Within DFT-LDA, GaBAsSb (space group R3m, rhombohedral) is found to have a lattice parameter a of 3.808 Å, a length of lattice vector c of 18.91 Å, a volumetric mass density of 5.815 g/cm^3, a mean NN distance of 2.204 Å and a minimum atomic pair distance r_min of 2.060 Å.

Ba₂S₃(110) (space group I4₁md, tetragonal) (4.3 Å film) was studied in GGA-PBE, where its VBM depth below vacuum equals 4.26 eV.

Within GGA-PBE, Al₂RhOs(110) (space group Fm3̄m, cubic) (8.4 Å film) (remark: doubtful: it includes the strain energy of another functional's geometry) is found to have a surface energy of 2.27 J/m^2.

Within PBE+D3(BJ), a neutral Se monovacancy (V_Se) (next to 3 Mo) in MoNbSe₄ (space group P6̄m2, hexagonal) (24-atom cell, from the pure elements) is found to have a defect formation energy of 3.41 eV.

A sheet of Sb4SeS5 was studied in HSEsol (remark: doubtful), where its VBM depth below vacuum equals 6.55 eV.

Ta2MoCo (space group Fm-3m) was studied in MACE-MPA-0 (machine-learned potential), where its modulus of rigidity (Hill average) equals 90.98 GPa, its VRH Young's modulus equals 242.6 GPa, its stiffness matrix element C11 equals 369.2 GPa, its stiffness matrix element C12 equals 179.9 GPa, its stiffness matrix element C44 equals 88.61 GPa and its Poisson's ratio (Voigt–Reuss–Hill average) equals 0.334.

Within r2SCAN meta-GGA, AlIn₂P₂Sb (space group Imm2, orthorhombic) is found to have a lattice parameter a of 4.203 Å, a b-axis length of 4.251 Å and a length of lattice vector c of 17.97 Å.

Within HSE06@PBE, ordered In₀.₄Ga₀.₆P (space group Cm, monoclinic) is found to have a calculated energy band gap of 1.73 eV. When In0.4Ga0.6P (alloy, F-43m) is measured, the optical gap is 1.85 eV (approximate, 3.5-4 nm film made by ion implantation on GaP(111), optical absorption).

A neutral Se monovacancy (V_Se) (site 1 of 4) in HfSSe (space group P3m1, trigonal) (36-atom cell, from the pure elements) was studied in PBE+D3(BJ), where its defect formation energy equals 3.52 eV.

Within MACE-MPA-0 (machine-learned potential), corundum-type indium(III) oxide(0001) (space group R3̄c, rhombohedral) (9.7 Å film) is found to have a surface energy of 1.13 J/m^2.

The (11-20) surface of Pb4SnTe5 (space group R-3m) (9.1 Å film) was studied in optB88-vdW, where its VBM depth below vacuum equals 4.77 eV.

Within PBE+D3(BJ), Bi₃SbSe₂STe₃ (space group Cm, monoclinic) is found to have a conduction-band effective mass of 0.17 m0.

Bi replacing Ge (Bi_Ge) (7-fold site) in Pt₃Ge₂ (space group Cmcm, orthorhombic) (12.5% Bi) was studied in GGA-PBEsol, where its lattice parameter a equals 3.464 Å, its b-axis length equals 12.42 Å, its length of lattice vector c equals 7.663 Å, its average bond length at the dopant site (7 nearest neighbors) equals 2.756 Å and its ΔV/V (per-atom volumes) equals 3.095 %.

A neutral Pd monovacancy (V_Pd) in δ-Al₃Pd₂ (30-atom cell) was studied in r2SCAN meta-GGA, where its average DOS within approximately ±0.4 eV of the Fermi level equals 0.256 states/eV per atom.

The (001) surface of rutile SnO2 (space group P42/mnm) (8.0 Å film) was studied in revPBE (remark: doubtful: it includes the strain energy of another functional's geometry), where its surface energy equals 1.60 J/m^2.

ordered CaCl₁.₅Br₀.₅(112̄0) (space group P6̄m2, hexagonal) (11.8 Å film) was studied in GGA-PBEsol, where its surface energy equals 0.12 J/m^2.

A neutral Hf monovacancy (V_Hf) (site 1 of 2) in ordered Hf₀.₇₅Zr₀.₂₅C (space group Pmmm, orthorhombic) (32-atom cell) was studied in r2SCAN meta-GGA, where its average outward movement of the atoms coordinating the defect site equals 0.114 Å and its max. displacement of host atoms equals 0.120 Å.

beta-silicon nitride(0001) (7.3 Å film) was studied in PBEsol+D3(BJ), where its electron affinity χ equals 3.94 eV. In the lab, Si3N4 (amorphous) shows an electron affinity of 2 eV.

Sn replacing Bi (Sn_Bi) in Al₂Bi₂Cu₂S₃Cl₈ (space group P6₃/m, hexagonal) (1 in 4) was studied in PBE+D3(BJ), where its energy of substitution equals 0.08 eV.

CoIn (space group Pm3̄m, cubic) was studied in GGA-PBEsol, where its V/N equals 14.5 Å³ per atom.

A (111)-oriented film of silver(I) oxide (about 11 Å thick) was studied in HSE06+D3(BJ), where its electron affinity χ equals 4.24 eV.

Within PET-MAD-S 1.6 (machine-learned potential), Cd2Hg3ZnSe6 (space group Cm) is found to have a bulk modulus B_0 of 49 GPa.

Within r2SCAN meta-GGA, the (010) surface of RbCuBr3 (space group Pbcn) (6.1 Å film) (remark: not the ground state) is found to have a maximum site-projected spin moment of 0.505 Bohr magnetons.

Within PBE+D3(BJ), a two-dimensional crystal of MoSSe (space group P6₃mc, hexagonal) (2 layers) is found to have a mean NN distance of 2.446 Å, a thickness d from the bottommost to the topmost atom of 9.461 Å and an average interlayer spacing of 6.217 Å.

bismuth selenoiodide(010) (space group Pnma, orthorhombic) (8.4 Å film) was studied in GGA-PBEsol, where its electron affinity χ equals 4.17 eV. In the lab, BiSeI (Pnma) shows an electron affinity of 4.1 eV (film, UPS ionisation energy minus the measured optical gap).

Within r2SCAN meta-GGA, ordered Sn₀.₂₅Si₀.₇₅C (space group Cm, monoclinic) is found to have a V/N of 12.0 Å³ per atom.

L12 Pt3Fe (space group Pm-3m) was studied in vdW-DF-cx (remark: not the ground state), where its average DOS within approximately ±0.2 eV of the Fermi level equals 1.112 states/eV per atom, its average Fermi velocity equals 2.993 10⁵ m/s, its spin polarisation near the Fermi level equals -40.49 % and its maximum site-projected spin moment equals 3.138 Bohr magnetons. Experiment gives it an ordered moment of 3.3 μB (Cu3Au type, for Fe, 0 K, saturation moment).

Within GGA-PBE, ordered Ga₀.₅Al₀.₅As(100) (space group Pmn2₁, orthorhombic) (4.1 Å film) is found to have a calculated smallest valence-to-conduction band gap at the same k-point of 1.956 eV.

Within GGA-PBEsol, InNa₃(100) (space group I4/mmm, tetragonal) (7.3 Å film) (remark: doubtful) is found to have an average DOS within approximately ±0.2 eV of the Fermi level of 0.553 states/eV per atom.

NiNbSi (space group F4̄3m, cubic) was studied in MACE-MPA-0 (machine-learned potential), where its enthalpy of formation equals -0.41 eV/atom.

Within GGA-PBE, α-germanium is found to have a V/N of 23.9 Å³ per atom. In experiments on it, the volume is 22.63 Å³/atom (diffraction).

A neutral Te antisite on the Hg site (Te_Hg) in ordered Cd₀.₅Hg₀.₅Se₀.₅Te₀.₅ (space group Pmm2, orthorhombic) (32-atom cell) was studied in DFT-LDA (remark: doubtful: the moment doesn't fit the electron count, so bands are partly filled on this k-mesh), where its total magnetization of the cell equals 1.858 Bohr magnetons and its maximum site-projected spin moment equals 0.912 Bohr magnetons.